DFT results

Formula & Space group & Case & Theory & Result & expt. \\
\hline
stibnite Sb2S3 & #62 & (001) biaxial strain, ε = +3% & r²SCAN+D3(BJ) & volume 26 Å³ per atom & unstrained Sb2S3 (Pnma): volume 24.25 Å³/atom (173 K, diffraction) \\
MgHgZn2Te4 & #160 & - & r²SCAN & lowest optical phonon at the zone centre (negative if imaginary) 22.79 cm⁻¹; lattice thermal conductivity across the c axis at 300 K 2.813 W/(m K) & - \\
BaSnBiTaO6 & #8 & - & GGA-PBEsol & bulk modulus 87 GPa & - \\
CaMg2Ag4 & #139 & - & r²SCAN & volume 20 Å³ per atom & - \\